First-principles data

RhMnP$_{4}$(110) (P2/m, no. 10), 4.8 Å thick film
functional: LDA
remark: doubtful
surface energy: 1.03 J/m2

IrRu$_{2}$, (0001) thin film, ≈13-Å-thick layer, film plane {111} in the underlying cubic frame, outermost Ru exchanged for Co
functional: PW91
work function: 4.86 eV

K4Li2AsP (Amm2)
functional: PET-OMat-S (machine-learned potential)
volume: 30.1 Å³/atom

CuPt-ordered GaInP$_{2}$(11$\bar{2}$0) (R3m, no. 160), 8.0 Å thick film
functional: LDA
remark: doubtful: it includes the strain energy of another functional's geometry
surface energy: 0.81 J/m2

MgLi$_{5}$(11$\bar{2}$0) (P$\bar{6}$m2, no. 187), 9.2 Å thick film
functional: PBEsol
mean distance to the nearest neighbour: 2.991 Å
distance between the film's outermost nuclei: 8.027 Å
shortest distance between two atoms: 2.954 Å

InAl2GaO6 (R3)
functional: PBE+D3
remark: doubtful
hole mass (harmonic mean over directions): 1.716 m_e

ScInN2, (010) film, about 9 Å thick, with Y for the outermost Sc
functional: PBEsol
electron affinity: 2.14 eV

NaSb(001) (P2$_{1}$/c, no. 14), 16.4 Å thick film
functional: HSE06
electron affinity: 2.51 eV

rutile VO$_{2}$
functional: vdW-DF
volume: 10.2 Å³/atom
lab value: volume 9.77 Å³/atom (diffraction)

zinc-blende SiGe(110), slab thickness 7.9 Å, H-passivated
functional: PBEsol
ionization potential: 4.58 eV

hexagonal InN, neutral lithium in an interstitial position, 36-atom supercell, N-rich conditions
functional: PBE+D3
remark: doubtful: it includes the strain energy of another functional's geometry
formation energy: -0.10 eV

corundum-type In$_{2}$O$_{3}$(0001) (R$\bar{3}$c, no. 167), 12.1 Å thick film
functional: PBEsol
ionization potential: 6.40 eV
lab value: In2O3 (Ia-3): ionisation energy 8.15 eV

K (Im-3m), (111) surface, 7.6 Å film
functional: PBE+D2
remark: doubtful: it includes the strain energy of another functional's geometry
surface energy: 0.15 J/m2
lab value: K (bcc, Im-3m): mean surface energy 0.149 J/m²

Hf$_{4}$CN$_{3}$ (Pm$\bar{3}$m, no. 221)
functional: revPBE
calculated band gap: 0.00 eV

Cd$_{6}$SSe$_{5}$ (R3, no. 146), neutral cadmium vacancy (site 4 of 4), pure-element reservoirs, 24-atom supercell
functional: LDA
remark: doubtful: it includes the strain energy of another functional's geometry
formation energy: 3.75 eV

Al4BiAs2Sb (#160)
functional: MACE-MPA-0 (machine-learned potential)
volume: 27.0 Å³/atom

MoTaWNb$_{2}$ (Amm2, no. 38)
functional: PET-OMat-S (machine-learned potential)
volume: 17.3 Å³/atom

IrTiO$_{4}$ (Cmmm, no. 65)
functional: LDA
remark: without LO-TO splitting
highest zone-center phonon: 792 cm-1

TaNbC2 (P-6m2), (11-20) surface, 4.5 Å film
functional: PBE
density of states within about 0.2 eV of the Fermi level: 0.596 states/eV per atom

Al4GeO8 (C2/m), Sn substituting for Al (6-fold site), 1 in 8
functional: PBEsol
calculated widest gap near the Fermi level: 2.838 eV
calculated gap between filled and empty levels: 0.000 eV

ferroelectric TaLiO$_{3}$(11$\bar{2}$0), 7.7 Å thick film
functional: PBE
electron affinity: 3.94 eV

ZrHfPb$_{2}$S$_{6}$ (Pmc2$_{1}$, no. 26)
functional: PBE
electron effective mass: 0.67 m_e

InBiS$_{3}$ (P2$_{1}$/m, no. 11)
functional: PBEsol
shortest distance between two atoms: 2.599 Å

NbTaScYO$_{8}$ (P2, no. 3)
functional: PBEsol
remark: doubtful
electron effective mass: 2.63 m_e

Mo2AsP (Pmc21)
functional: PBE
formation energy: -0.40 eV/atom

MoWTe$_{4}$ (P$\bar{6}$m2, no. 187), bromine-on-tellurium substitution (next to 3 W), doped at 1 in 16, biaxially strained by +1% in the (0001) plane
functional: rev-vdW-DF2
lattice constant a: 3.571 Å
lattice constant c: 14.04 Å
mean distance from the doped site to its 3 nearest neighbours: 2.628 Å
change in volume per atom: 0.323 %

Cd$_{2}$SeTe (Cm, no. 8)
functional: PBEsol
lattice constant a: 7.707 Å
lattice constant b: 4.449 Å
lattice constant c: 7.709 Å
density: 5.749 g/cm³
mean distance to the nearest neighbour: 2.681 Å
mean distance from Te to its 4 nearest neighbours: 2.783 Å

Zr$_{2}$CN(110) (P4/mmm, no. 123), 11.5 Å thick film
functional: r2SCAN+SOC
density of states within about 0.2 eV of the Fermi level: 0.225 states/eV per atom

Au2InGa2 (P63/mmc), Al substituting for In, 1 in 6
functional: MACE-MPA-0 (machine-learned potential)
substitution energy: -0.05 eV

AuSbTe$_{2}$ (R3m, no. 160)
functional: MACE-MPA-0 (machine-learned potential)
bulk modulus: 23 GPa

VNbTi$_{2}$N$_{4}$ (Pmmm, no. 47)
functional: PBE
density of states within about 0.4 eV of the Fermi level: 0.597 states/eV per atom

Ge$_{2}$Bi$_{2}$Te$_{5}$ (Cm, no. 8)
functional: PBE
volume: 34.1 Å³/atom